Within DFT (LDA), ordered Si₀.₇₅Ge₀.₂₅O₂ (space group C2) is found to have a hole effective mass (harmonic mean over directions) of 2.319 m_e.
Within PET-OMAD-S (machine-learned potential), SbGaS₃ (space group R3c) (at 0.5 GPa) is found to have an average volume per atom of 21.4 Å3/atom.
LiRbClBr (space group R3m) was studied in r²SCAN+D4, where its average volume per atom equals 27.3 Å3/atom.
Ni (space group I4/mmm) (at 8 GPa) was studied in AM05, where its magnetization M equals 0.58 Bohr magnetons per atom. When Ni (Fm-3m) at ambient pressure is measured, the saturation moment per atom is 0.6155 μB.
Within HSE06@PBE, Ga₂SiO₅ (space group Pnnm) is found to have a theoretical band gap of 4.97 eV.
Within DFT-PBE, Ga₂S₃ (space group R3̄c) (+3.6% biaxial strain in the (0001) plane, other dimensions held) is found to have an average nearest-neighbor distance ⟨dNN⟩ of 2.486 angstrom, a shortest center-to-vertex distance in the Ga coordination polyhedron of 2.486 angstrom and a longest Ga–neighbour distance in the first coordination sphere of 2.615 angstrom.
half-Heusler PtYSb was studied in DFT-HSE06, where its theoretical direct band gap equals 0.784 eV. Measurements on it find a band gap of 0.16 eV (high-temperature resistivity).
rock salt GeSe (space group Fm3̄m) was studied in SCAN, where its compression modulus equals 65 GPa. Experimentally, GeSe (Pnma) has a bulk modulus of 37.9 GPa.
alpha-Li₃N (+1% biaxial strain in the (0001) plane) was studied in DFT-PBEsol, where its (0001) out-of-plane strain equals -0.094 %.
Within DFT (LDA), a 2D sheet of MoTaS₂Se₂ is found to have a work function of 6.03 eV.
PbAl₂BaO₆ (space group P4/mmm) was studied in DFT-PBE, where its density of states N(E) averaged over approximately EF ± 0.2 eV equals 0.634 states/eV per atom.
Within PBE0@PBE, InGa3O6 (space group R3) is found to have a theoretical direct band gap of 4.625 eV. In experiments on In0.5Ga1.5O3 (alloy, monoclinic beta-Ga2O3 type (dominant), C2/m), the band gap is 4.55 eV (film).
Within SCAN, InB₄Sb₅ (space group Cm) (remark: doubtful: it includes the strain energy of another functional's geometry) is found to have an enthalpy of formation of 0.42 eV/atom.
Within WC, wurtzite BeS (space group P63mc) is found to have an effective mass of electrons of 0.41 m_e.
Ni₂Pd₂GeSi (space group P6̄m2) was studied in DFT-PBE, where its enthalpy of formation equals -0.40 eV/atom.
Within DFT-PBE, ordered InP₀.₅As₀.₅ (space group Pmm2) is found to have an a-axis lattice constant of 4.296 angstrom, a unit cell dimension b of 4.296 angstrom, a c-axis length of 18.21 angstrom, a crystal density of 4.974 g/cc and an average nearest-neighbor distance ⟨dNN⟩ of 2.620 angstrom.